Crystal, Space group, System, Functional, Remark, Result, measured
monoclinic WGeSi, "C2/m, no. 12", "Sb_Ge, substitution level 1/12", DFT-r2SCAN, -, "a-axis length 8.666 Å; lattice constant b 3.279 Å; lattice parameter c 6.593 Å; doped-site bond distance d_avg, averaged over the 10 nearest neighbours 2.753 Å; change in cell volume per atom 1.468 %", -
Ag2PdSn, Pmmn, -, PET-MAD-S 1.6 (machine-learned potential), -, V/N 17.8 Å3/atom, -
zinc-blende GaAs, F-43m, "neutral As vacancy, 32-atom cell", DFT (LDA), doubtful, cell spin magnetic moment 0.000 μB; largest atomic spin magnetic moment 0.000 μB, -
C15 ZrMo2, Fd-3m, "Hf substituting for Zr, 25% Hf", DFT-r2SCAN, -, DOS near EF (about ±0.4 eV) 0.560 states/eV per atom, -
rhombohedral CsLaS2, "R-3m, no. 166", -, DFT-PBEsol, -, shear modulus (VRH average) 21.71 GPa; polycrystalline Young's modulus (Hill) 55.22 GPa; c11 73.85 GPa; c12 23.94 GPa; c13 24.91 GPa; c33 67.94 GPa, -
tetragonal LiCu3, "I4/mmm, no. 139", -, DFT-PBE, -, heat of formation -0.04 eV/atom, -
high-temperature clinoenstatite (magnesium metasilicate), "C2/c, no. 15", "(001) surface plane, film 4.9 angstroms in thickness", DFT (LDA), -, electron affinity 2.75 eV, -
tantalum monoarsenide (TaAs), -, "(100)-oriented slab, around 9 angstroms thick, outermost arsenic swapped out for silicon", SCAN, -, calculated E_gap 0.00 eV, -
tetragonal Zr2Co2In, "P4/mbm, no. 127", -, DFT-PBE, -, a-axis length 7.207 Å; lattice parameter c 3.292 Å, "a = 7.205, c = 3.316 Å (powder, X-ray diffraction)"
(111) cubic plumbous fluoride surface, -, film 13.6 angstroms in thickness, DFT-PBEsol, -, surface formation energy 0.23 J m-2, -
monoclinic ordered Si0.5Ge0.125Sn0.375, "P2, no. 3", -, DFT-r2SCAN, -, "a-axis length 5.867 Å; lattice constant b 5.922 Å; lattice parameter c 5.878 Å; ∠(a, c) of the conventional cell 90.36 °", -
monoclinic Li2ZrO3, C2/c, -, MACE-MPA-0 (machine-learned potential), -, V/N 10.5 Å3/atom, -
Y2TaNbO8, C2, "neutral Nb-on-Y antisite (site 1 of 2), 24-atom cell", DFT-r2SCAN, -, cell spin magnetic moment 2 μB, -
GaAlAsP, Cm, "(010) surface, 5.9 Å film", DFT-PBEsol, -, E_vac − E_VBM 5.37 eV, -
(0001) corundum-type gallium sesquioxide surface, -, film 11.2 angstroms in thickness, HSE06@PBE, -, calculated E_gap 4.55 eV, "bulk Ga2O3 (α, corundum, R-3c): band gap = 5.1 eV"
Al3Sb2P, Cmc21, "(100) surface, 12.5 Å film", SCAN, -, calculated E_gap 1.44 eV, -
Ru3Ga, P63/mmc, "neutral Ru-on-Ga antisite, 24-atom cell", DFT-PBEsol, -, mean radial displacement of the defect's first coordination shell (positive outward) -0.017 Å; maximum atomic displacement in the host lattice 0.058 Å, -
(001) ε-FeSi-type nickel monosilicide surface, -, film 6.7 angstroms in thickness, WC, -, E_vac − EF 4.56 eV, NiSi (Pnma): work function = 4.82 eV
trigonal WMoSTe3, "P3m1, no. 156", "I_Te (site 3 of 3), I doping level: 16.7%", DFT-PBE, -, calculated gap between the highest occupied and lowest unoccupied levels 0.000 eV, -
HfZr2CN2, P3m1, -, DFT-PBE, -, a-axis length 3.269 Å; lattice parameter c 7.987 Å, -
rhombohedral CdHgSeTe, "R3m, no. 160", "As_Se, substitution level 1/7", PBE+D3, doubtful: it includes the strain energy of another functional's geometry, substitution energy 1.38 eV, -
monoclinic Bi3SbSe3Te3, "Cm, no. 8", -, PET-OMAD-S (machine-learned potential), -, B0 30 GPa, -
C54-titanium disilicide, -, "Si_Ti^×, 36-atom simulation cell, -3% equibiaxial strain parallel to (010)", DFT-PBE, -, DOS near EF (about ±0.4 eV) 0.382 states/eV per atom, -
monoclinic InAlO3, "C2/m, no. 12", -, DFT (LDA), -, heat of formation -2.53 eV/atom, -